Simulation summary

## Pt6GeSi2 [Fmmm, orthorhombic], biaxially strained by -0.8% in the (001) plane
r2SCAN meta-GGA results
lattice constant a: 5.553 Å
lattice constant b: 6.007 Å
lattice constant c: 16.93 Å
density: 15.29 g/cm³
mean distance to the nearest neighbour: 2.474 Å
shortest distance from Si to its first shell of neighbours: 2.468 Å

## Sr4Li3AgTe4F4 [I-42m, tetragonal], -2% [110] uniaxial strain
r2SCAN meta-GGA results
lattice constant a: 6.061 Å
lattice constant c: 19.23 Å
density: 5.011 g/cm³
mean distance to the nearest neighbour: 2.631 Å
shortest distance from Li to its first shell of neighbours: 2.745 Å
longest distance from Li to its first shell of neighbours: 3.031 Å

## C5H5BrClN [Pca2_1, orthorhombic], pressurized to 0.5 GPa
r2SCAN+D3(BJ) results
lattice constant a: 14.17 Å
lattice constant b: 4.220 Å
lattice constant c: 10.38 Å
density: 2.081 g/cm³
mean distance to the nearest neighbour: 1.223 Å
shortest distance from H to its first shell of neighbours: 1.069 Å
lab value: C5H5BrClN (Pca21): a = 14.274, b = 4.44, c = 10.581 Å (297 K, diffraction, on the paper's own axes)

## PdIn2Br4Cl2 [I4/mmm, tetragonal]
r2SCAN meta-GGA results
lattice constant a: 7.208 Å
lattice constant c: 9.918 Å
density: 4.684 g/cm³
mean distance to the nearest neighbour: 2.669 Å
shortest distance from Cl to its first shell of neighbours: 2.327 Å
longest distance from Cl to its first shell of neighbours: 2.327 Å

## Mg2Hg6S5Se3 [P3m1, trigonal]
r2SCAN meta-GGA results
lattice constant a: 4.225 Å
lattice constant c: 27.45 Å
density: 6.454 g/cm³
mean distance to the nearest neighbour: 2.551 Å
shortest distance from Se to its first shell of neighbours: 2.564 Å
longest distance from Se to its first shell of neighbours: 2.678 Å

## Pd9NiAg2 [P4/mmm]
DFT (PBEsol) results
lattice constant a: 3.884 Å
lattice constant c: 11.56 Å
density: 11.73 g/cm³
mean distance to the nearest neighbour: 2.704 Å
shortest distance from Ni to its first shell of neighbours: 2.661 Å
longest distance from Ni to its first shell of neighbours: 2.746 Å

## C2H4Sb4 [P2_1/c, monoclinic], biaxially strained by +1% in the (010) plane
r2SCAN+D3(BJ) results
lattice constant a: 3.658 Å
lattice constant b: 16.41 Å
lattice constant c: 12.45 Å
density: 4.722 g/cm³
mean distance to the nearest neighbour: 1.909 Å
shortest distance from C to its first shell of neighbours: 2.140 Å

## C12H10N2Te2 [P1, triclinic]
r2SCAN+D3(BJ) results
lattice constant a: 5.257 Å
lattice constant b: 7.077 Å
lattice constant c: 8.810 Å
density: 2.389 g/cm³
mean distance to the nearest neighbour: 1.250 Å
shortest distance from C to its first shell of neighbours: 1.089 Å

## Cu2AlGaTe4 [Pc]
HSE06 hybrid DFT results
lattice constant a: 7.382 Å
lattice constant b: 8.586 Å
lattice constant c: 7.384 Å
density: 5.508 g/cm³
mean distance to the nearest neighbour: 2.608 Å
β of the conventional cell: 108.9 °

## BaAlGe [P-6m2, hexagonal]
DFT (PBEsol) results
lattice constant a: 4.333 Å
lattice constant c: 5.071 Å
density: 4.772 g/cm³
mean distance to the nearest neighbour: 2.855 Å
lab value: a = 4.351, c = 5.14 Å (experimental lattice constant quoted from Evans et al.)

## ScAl6GaN8 [P3m1, trigonal], +2.4% [0001] uniaxial strain
r2SCAN meta-GGA results
lattice constant a: 3.142 Å
lattice constant c: 20.88 Å
density: 3.615 g/cm³
mean distance to the nearest neighbour: 1.920 Å
shortest distance from Sc to its first shell of neighbours: 2.012 Å
longest distance from Sc to its first shell of neighbours: 2.190 Å

## Cs3NbO4 [Imm2, orthorhombic], biaxially strained by -1.5% in the (001) plane
HSE06 hybrid DFT results
lattice constant a: 6.556 Å
lattice constant b: 9.024 Å
lattice constant c: 7.137 Å
density: 4.370 g/cm³
mean distance to the nearest neighbour: 2.213 Å
shortest distance from Cs to its first shell of neighbours: 2.788 Å

## BaAl2HfO6 [P4/mmm, tetragonal]
r2SCAN meta-GGA results
lattice constant a: 3.735 Å
lattice constant c: 7.439 Å
density: 7.454 g/cm³
mean distance to the nearest neighbour: 1.990 Å

## Tl2SeCl4Br2 [I4/mmm, tetragonal], biaxially strained by -3% in the (001) plane
HSE06 hybrid DFT results
lattice constant a: 6.986 Å
lattice constant c: 10.63 Å
density: 5.052 g/cm³
mean distance to the nearest neighbour: 2.671 Å
shortest distance from Se to its first shell of neighbours: 2.384 Å
longest distance from Se to its first shell of neighbours: 2.565 Å

## C22H12N2O2S [P-1, triclinic], pressurized to 3 GPa
rVV10 results
lattice constant a: 6.655 Å
lattice constant b: 10.15 Å
lattice constant c: 10.33 Å
density: 1.804 g/cm³
mean distance to the nearest neighbour: 1.205 Å
shortest distance from O to its first shell of neighbours: 1.453 Å
lab value: C22H12N2O2S (P-1): a = 7.175, b = 10.612, c = 10.682 Å (173.1 K, X-ray diffraction, on the paper's own axes)

## Ta2Cr [I4/mmm]
r2SCAN meta-GGA results
lattice constant a: 3.123 Å
lattice constant c: 9.728 Å
density: 14.48 g/cm³
mean distance to the nearest neighbour: 2.670 Å

## In3GaP3Sb [Cm, monoclinic]
r2SCAN meta-GGA results
lattice constant a: 13.93 Å
lattice constant b: 4.201 Å
lattice constant c: 7.321 Å
density: 4.947 g/cm³
mean distance to the nearest neighbour: 2.513 Å
β of the conventional cell: 99.80 °

## Hf2CuAs4 [P-4m2, tetragonal]
r2SCAN meta-GGA results
lattice constant a: 3.738 Å
lattice constant c: 9.110 Å
density: 9.397 g/cm³
mean distance to the nearest neighbour: 2.584 Å

## La2VNiO6 [R-3, rhombohedral]
r2SCAN meta-GGA results
remark: not the ground state
lattice constant a: 5.570 Å
lattice constant c: 13.16 Å
density: 6.808 g/cm³
mean distance to the nearest neighbour: 2.037 Å

## C10H7F2N3O [P-1], at 2 GPa
HSE06+D3 results
lattice constant a: 4.597 Å
lattice constant b: 9.501 Å
lattice constant c: 10.05 Å
density: 1.768 g/cm³
mean distance to the nearest neighbour: 1.184 Å
shortest distance from N to its first shell of neighbours: 1.316 Å

## Sn2SeTe [Pmn2_1, orthorhombic], +1.6% [100] uniaxial strain
r2SCAN+rVV10 results
lattice constant a: 4.340 Å
lattice constant b: 11.90 Å
lattice constant c: 4.665 Å
density: 6.118 g/cm³
mean distance to the nearest neighbour: 2.847 Å
shortest distance from Sn to its first shell of neighbours: 2.731 Å

## PbCd3S4 [Pm, monoclinic]
HSE06 hybrid DFT results
lattice constant a: 7.088 Å
lattice constant b: 4.203 Å
lattice constant c: 7.437 Å
density: 5.053 g/cm³
mean distance to the nearest neighbour: 2.574 Å
β of the conventional cell: 93.84 °

## WMoO6 [P4/nmm, tetragonal]
r2SCAN meta-GGA results
lattice constant a: 5.294 Å
lattice constant c: 8.039 Å
density: 5.538 g/cm³
mean distance to the nearest neighbour: 1.813 Å

## elemental selenium [C222_1, orthorhombic], -1% [010] uniaxial strain
rev-vdW-DF2 results
lattice constant a: 5.390 Å
lattice constant b: 8.835 Å
lattice constant c: 4.744 Å
density: 4.643 g/cm³
mean distance to the nearest neighbour: 2.306 Å
shortest distance from Se to its first shell of neighbours: 2.306 Å
lab value: unstrained Se (phase not stated): density 4.81 g/cm³ (printed as specific gravity)

## TaNb3As4Se4 [C2, monoclinic], pressurized to 10 GPa
r2SCAN meta-GGA results
lattice constant a: 6.106 Å
lattice constant b: 12.09 Å
lattice constant c: 6.105 Å
density: 8.423 g/cm³
mean distance to the nearest neighbour: 2.571 Å
shortest distance from Nb to its first shell of neighbours: 2.628 Å

## Hf3Zr3VBi2 [P-62m, hexagonal]
r2SCAN meta-GGA results
lattice constant a: 7.807 Å
lattice constant c: 3.817 Å
density: 10.53 g/cm³
mean distance to the nearest neighbour: 2.870 Å

## W3GaC2 [P6_3/mmc, hexagonal], pressurized to 12 GPa
r2SCAN meta-GGA results
lattice constant a: 3.025 Å
lattice constant c: 18.00 Å
density: 15.02 g/cm³
mean distance to the nearest neighbour: 2.206 Å
shortest distance from C to its first shell of neighbours: 2.091 Å
longest distance from C to its first shell of neighbours: 2.166 Å

## TaCoSe5 [Cmcm, orthorhombic], +2.25% [100] uniaxial strain
r2SCAN+rVV10 results
lattice constant a: 3.461 Å
lattice constant b: 12.15 Å
lattice constant c: 13.96 Å
density: 7.180 g/cm³
mean distance to the nearest neighbour: 2.422 Å
shortest distance from Se to its first shell of neighbours: 2.346 Å

## L10 FePd [P4/mmm]
DFT (PBEsol) results
lattice constant a: 2.663 Å
lattice constant c: 3.711 Å
density: 10.24 g/cm³
mean distance to the nearest neighbour: 2.644 Å
lab value: a = 2.73, c = 3.73 Å (L1_0, small primitive tetragonal cell)

## V4GaGeC2 [P-6m2, hexagonal]
r2SCAN meta-GGA results
lattice constant a: 2.962 Å
lattice constant c: 12.40 Å
density: 6.524 g/cm³
mean distance to the nearest neighbour: 2.178 Å

## K2ThCu2S4 [C2/m, monoclinic]
HSE06 hybrid DFT results
lattice constant a: 14.57 Å
lattice constant b: 4.035 Å
lattice constant c: 7.621 Å
density: 4.460 g/cm³
mean distance to the nearest neighbour: 2.611 Å
β of the conventional cell: 110.0 °
lab value: a = 14.522, b = 4.026, c = 7.566 Å (on the paper's own axes)

## Co5Ga4Al [P4/mmm, tetragonal], +1.5% [110] uniaxial strain
r2SCAN meta-GGA results
lattice constant a: 2.862 Å
lattice constant c: 14.09 Å
density: 8.646 g/cm³
mean distance to the nearest neighbour: 2.451 Å
shortest distance from Co to its first shell of neighbours: 2.447 Å
longest distance from Co to its first shell of neighbours: 2.483 Å